Simulation summary

cubic lithium barium fluoride (LiBaF₃) in Pm-3m, +4.5% shear strain between [110] and [001]; MS2; calculated E_g 6.89 eV [measured: unstrained LiBaF3 (Pm-3m): optical gap 10.08 eV (single crystal, VUV absorption edge)]
Pb3HfSn2O9 in Cmmm; SCAN; calculated E_g 2.96 eV
orthorhombic Al₆InP₅As₂ in Imm2; optB88-vdW; calculated E_g 1.28 eV
tetragonal rutile tin dioxide, +2% biaxial strain in the (110) plane, other dimensions held; r2SCAN; calculated E_g 1.29 eV [measured: SnO2 (P42/mnm): band gap 3.6 eV (n-type)]
rhombohedral ordered Sc₀.₅Al₀.₅N in R-3m, +3% uniaxial strain along [11-20]; GW (G0W0@PBE); calculated E_g 1.91 eV
tetragonal vanadium dioxide (VO₂) in I4₁/amd; RPBE; calculated E_g 0.00 eV [measured: VO2 (P21/c): band gap 0.7 eV (300 K)]
trigonal LaCaNaBr₆ in P312; HSE06@PBE (remark: doubtful); calculated E_g 7.16 eV
hexagonal CuLi₂AgS₂ in P-6m2, at 8 GPa; HSEsol; calculated E_g 1.16 eV
tetragonal Al₆MoNb in P4/mmm, at 16 GPa; PBEsol; calculated E_g 0.00 eV
tetragonal SnTiSr₂O₆ in I4/m; PBE+U; calculated E_g 2.59 eV
tetragonal lanthanum silver oxysulfide (LaAgOS) in I-4m2, on the lattice of YAgOS; PBEsol; calculated E_g 0.21 eV
Y2In3N5 in I4/mmm; PBE; calculated E_g 0.54 eV
trigonal Zn₅MgO₆ in P3m1, +2% biaxial strain in the (0001) plane, other dimensions held; HSE06@PBE; calculated E_g 2.72 eV
rhombohedral ZnSiPBi in R3m, at 0.5 GPa; PBE; calculated E_g 0.00 eV
trigonal ordered Cd₀.₅Zn₀.₅S in P-3m1; r²SCAN+rVV10; calculated E_g 1.62 eV
orthorhombic ordered CdS₀.₂₅Se₀.₅Te₀.₂₅ in Pmm2; HSE06; calculated E_g 1.16 eV
tetragonal niobium phosphide (NbP) in I4₁md, +1.5% uniaxial strain along [001]; HSE06 (remark: doubtful: the step to a band edge, which was taken from another method's bands, may not hold here); calculated E_g 0.00 eV [measured: unstrained NbP (I41md): band gap 0 eV (a metal, no gap)]
orthorhombic MgSiN2 in Pna21, -0.8% biaxial strain in the (001) plane; PBE; calculated E_g 4.11 eV [measured: unstrained MgSiN2 (wurtzite-type superstructure, orthorhombic, Pna21): band gap 5.6 eV (powder, X-ray absorption and emission spectroscopy)]
ZrNBr in Pmmn, on the lattice of ZrNI; HSE06@PBE; calculated E_g 3.07 eV
trigonal ordered InSe₀.₂₅S₀.₇₅ in P3m1; HSE06@PBE; calculated E_g 1.35 eV
NiVTe4 in P21/m, +2.4% uniaxial strain along [010]; PBEsol; calculated E_g 0.00 eV
triclinic NiLa₂SiO₆ in P-1; PW91; calculated E_g 1.17 eV
monoclinic ordered Ga₀.₇₅Al₀.₂₅N in Pm, -1.5% biaxial strain in the (001) plane; HSE06@PBE; calculated E_g 3.85 eV [measured: Ga0.75Al0.25N (alloy, amorphous): optical gap 4.1 eV (film, from transmission cutoff near 300 nm, UV-visible transmission)]
cubic AlCNi₃ in Pm-3m, +1.5% uniaxial strain along [110]; LDA; calculated E_g 0.00 eV